DFT results

[DFT-PBEsol] Na₂MgCdF₆ [R3]: volume = 13.2 Å³/atom
[TM] Nb₄GaC₂As [P-6m2], pressure: 3 GPa: volume = 14.0 Å³/atom
[DFT-r2SCAN] BaTiS₄ [C2/c], +2% (100) biaxial strain: volume = 28.7 Å³/atom
[WC] NaInGeS₄ [I-4]: volume = 26.3 Å³/atom
[r²SCAN+rVV10] C₆H₄F₈N₂O₆ [P-1], -0.8% (100) biaxial strain: volume = 10.0 Å³/atom [experimental value: unstrained C6H4F8N2O6 (P-1): volume 11.69 Å³/atom (293 K, diffraction)]
[DFT-PBEsol] Ru₂Nb₂C₃ [C2/m], -1% (010) biaxial strain: volume = 11.5 Å³/atom
[DFT-r2SCAN] NiAs-type NbS: volume = 15.6 Å³/atom [experimental value: volume 15.42 Å³/atom (diffraction)]
[DFT-r2SCAN] Mn₅CoPd₃Pt [P4mm]: volume = 14.4 Å³/atom
[DFT-r2SCAN] Cu₂GeSe₃ [Cmc2₁], -1.5% (010) biaxial strain: volume = 21.2 Å³/atom [experimental value: unstrained Cu2GeSe3 (Cc): volume 21.48 Å³/atom (293 K, diffraction)]
[r²SCAN+D3(BJ)] IrSnSe4 [P2/m]: volume = 22.2 Å³/atom
[HSE12s] SrAgZn [P-62m]: volume = 26.1 Å³/atom
[DFT-PBEsol] Zn2Ge2PAs3 [P1], -2% uniaxial strain along [100]: volume = 21.6 Å³/atom
[DFT-PBEsol] Ru₃CuGa₄ [R-3m], pressure: 4 GPa: volume = 13.1 Å³/atom
[DFT-PBEsol] Pb₂Mg₃SnS₆ [P3m1]: volume = 21.2 Å³/atom
[DFT-PBEsol] Ni2Ag2In5Bi [P3m1], +3% biaxial strain in the (0001) plane: volume = 21.1 Å³/atom
[DFT-HSE06] Co4Sb4SeS3 [R3]: volume = 16.7 Å³/atom
[DFT-PBEsol] CuTiNS [R-3m], at 8 GPa: volume = 11.9 Å³/atom
[DFT-PBEsol] Ba₂Ni₃P₃ [Immm]: volume = 19.7 Å³/atom
[DFT-r2SCAN] La₂Pt₂Pd₄B [I4/mmm], +1% (001) biaxial strain: volume = 17.7 Å³/atom
[DFT-r2SCAN] MnPd [P4/mmm], +3% biaxial strain in the (001) plane (remark: not the ground state; doubtful: it relaxed to a cell whose proportions differ from the given one's by over 8%): volume = 15.0 Å³/atom [experimental value: unstrained MnPd (P4/mmm): volume 14.84 Å³/atom (diffraction)]
[DFT-r2SCAN] AuAgIn₂ [P3m1], pressure: 3 GPa: volume = 20.4 Å³/atom
[DFT-r2SCAN] Ga₇N₅P₂ [I-4m2], uniaxially strained by -1% along [001]: volume = 13.6 Å³/atom
[vdW-DF-C09] L12 Pd₃Sn [Pm-3m], -2% (001) biaxial strain: volume = 15.6 Å³/atom [experimental value: unstrained Pd3Sn (Pm-3m): volume 15.61 Å³/atom (diffraction)]
[DFT-PBEsol] Co₈RhIr [P3m1]: volume = 11.3 Å³/atom
[MACE-MPA-0 (machine-learned potential)] Pb₂TaO₄ [I4/mmm]: volume = 15.9 Å³/atom
[DFT-r2SCAN] Ge₇C [P-43m], -1.6% (111) biaxial strain: volume = 19.3 Å³/atom
[DFT-PBEsol] PtCo₂PdNi₄ [P-4m2]: volume = 11.6 Å³/atom
[DFT-r2SCAN] Cs₂PbO₂ [P-1]: volume = 29.0 Å³/atom
[PET-OMAD-S (machine-learned potential)] Ag₅Sn₄ [I4/mmm]: volume = 20.3 Å³/atom
[LAK] CoPt [P-3m1], +1% (0001) biaxial strain: volume = 14.4 Å³/atom [experimental value: unstrained CoPt (P4/mmm): volume 13.34 Å³/atom (diffraction)]
[DFT-r2SCAN] Sc₄AgGa₂In [R-3m], pressure: 4 GPa: volume = 19.2 Å³/atom
[EAM (force field)] WAg [Pm-3m], pressure: 6 GPa: volume = 16.1 Å³/atom